First-principles data

cubic AuPd2 (Fm-3m, no. 225) by HSE12 → theoretical E_gap 0.0 eV
monoclinic Ca2PdSn3 (Cm, no. 8) by DFT-PBEsol → cell volume per atom 25 Å³ per atom
monoclinic ScAlPAs (Cc, no. 9) by DFT (r2SCAN) → cell volume per atom 24 Å³ per atom
Ca3Sn2PbTe6 (C2/m) by TASK → theoretical Eg^dir 1.029 eV
tetragonal ordered Mg0.5Cd0.5S (P4/mmm, no. 123) by hybrid DFT (HSE06) (remark: without LO-TO splitting) → highest phonon wavenumber at q = 0 (without LO–TO splitting) 275 cm⁻¹
C40 chromium disilicide (P6_222, no. 180), (0001)-plane biaxial strain: -0.5% by revM11 → theoretical Eg^dir 6.312 eV; vs lab value: unstrained CrSi2 (P6222): smallest direct gap 0.67 eV (optical absorption)
monoclinic Ba2Ca2Zn2BiAs3 (Cm, no. 8) by hybrid DFT (HSE06) (remark: doubtful: it includes the strain energy of another functional's geometry) → excess enthalpy over a mechanical mixture of Cmc21 BaCaZnBi2 and Cmc21 BaCaZnAs2 25.27 meV/atom
monoclinic InAlSe2Te (Cm, no. 8) by r2SCAN+D3(BJ) (remark: without LO-TO splitting) → highest phonon wavenumber at q = 0 (without LO–TO splitting) 322 cm⁻¹
Ba3Pt2AuAs3 (R32) by OFR2 → E_form -1.1 eV atom⁻¹
monoclinic TlPF4 (C2, no. 5) by WC (remark: doubtful) → orientationally averaged effective hole mass (harmonic average) 2.901 mₑ
orthorhombic Al2In2PAsSb2 (Fmm2, no. 42), uniaxial [100] strain of +2% by HSEsol (remark: without LO-TO splitting) → highest phonon wavenumber at q = 0 (without LO–TO splitting) 362 cm⁻¹
orthorhombic CsPtH2 (Cmcm, no. 63) by OFR2 → cell volume per atom 21 Å³ per atom
rhombohedral Ca3W2O9 (R-3m, no. 166) by SOGGA → E_form -2.6 eV atom⁻¹
monoclinic Cs2AcLaSe4 (P2/m, no. 10) by SevenNet-l3i5 (machine-learned potential) → lowest q = 0 optical phonon frequency ν_opt (minus sign if imaginary) 31.01 cm⁻¹
monoclinic InAl6Sb3As4 (C2/m, no. 12) by DFT (r2SCAN) (remark: without LO-TO splitting) → highest phonon wavenumber at q = 0 (without LO–TO splitting) 271 cm⁻¹
tetragonal Fr4Na4Te3Se (I4mm, no. 107) by PET-MAD-S 1.6 (machine-learned potential) → cell volume per atom 40 Å³ per atom
hcp iridium (P6_3/mmc, no. 194) by hybrid DFT (HSE06) → cell volume per atom 14 Å³ per atom; vs lab value: Ir (Fm-3m): volume 14.15 Å³/atom (diffraction)
tetragonal LuSc2InN4 (P4/mmm, no. 123) by PET-MAD-S 1.6 (machine-learned potential) → incompressibility 186 GPa
rhombohedral InGa5P6 (R3, no. 146) by hybrid DFT (HSE06) → unit-cell parameter a 6.763 Å, unit cell dimension c 19.28 Å, mass per unit volume 4.235 g/cc, average nearest-neighbor distance 2.379 Å
ScRuPtSn (I-4m2) by DFT-PBEsol → C13 138.5 GPa, C33 268.8 GPa, C44 89.24 GPa, Drude plasma energy ħω_p averaged over directions 4.885 eV, in-plane Drude plasma frequency 2.312 eV, bare c-axis plasma frequency ωp,c 7.803 eV
tetragonal MnNb2Rh3 (P4/mmm, no. 123) by DFT (LDA) (remark: not the ground state) → magnetic moment 0.7 Bohr magnetons per atom
monoclinic SbTeSe (C2/m, no. 12) by DFT (r2SCAN) → unit-cell parameter a 14.38 Å, unit cell dimension b 4.218 Å, unit cell dimension c 6.895 Å, mass per unit volume 5.729 g/cc, average nearest-neighbor distance 2.643 Å, cell angle beta (conventional cell) 114.5 °
orthorhombic tantalum disilicide (TaSi2) (Cmcm, no. 63) by PET-OMat-S (machine-learned potential) → cell volume per atom 15 Å³ per atom; vs lab value: TaSi2 (P6422): volume 14.47 Å³/atom (diffraction)
orthorhombic ordered Zn0.75Cd0.25Se (Amm2, no. 38) by WC → theoretical E_gap 1.0 eV; vs lab value: Zn0.75Cd0.25Se (alloy, F-43m): band gap 2.46 eV (film, 15 K, photoluminescence)